Computed values

cesium lutetium telluride (CsLuTe<sub>2</sub>) (space group P6<sub>3</sub>/mmc) / HSE / theoretical E<sub>g</sub> 2.10 eV
lanthanum yttrium vanadium oxide (LaYV<sub>2</sub>O<sub>8</sub>) (space group I-4m2) / DD-r2SCANH with spin-orbit coupling / theoretical E<sub>g</sub> 5.60 eV
Na2Be2AsP (space group P-6m2) / HSEsol / theoretical E<sub>g</sub> 1.84 eV
sodium lanthanum bismuth sulfide (Na<sub>2</sub>LaBiS<sub>4</sub>) (space group C2) / HSE06+D3 / theoretical E<sub>g</sub> 1.88 eV
sodium aluminum fluoride (Na<sub>3</sub>AlF<sub>6</sub>) (space group Fm-3m) / HSE / theoretical E<sub>g</sub> 8.33 eV
Ti2ON2 (space group Ibca) / r2SCANh / theoretical E<sub>g</sub> 1.74 eV
Bi<sub>2</sub>OS<sub>2</sub> (space group P4/nmm) / G0W0 with spin-orbit coupling / theoretical E<sub>g</sub> 0.77 eV; vs expt.: band gap 0.99 eV (tetragonal layered, CeOBiS2 type, powder, diffuse reflectance)
K<sub>2</sub>B<sub>2</sub>S<sub>3</sub>O<sub>13</sub> (space group C2) / HSE / theoretical E<sub>g</sub> 7.75 eV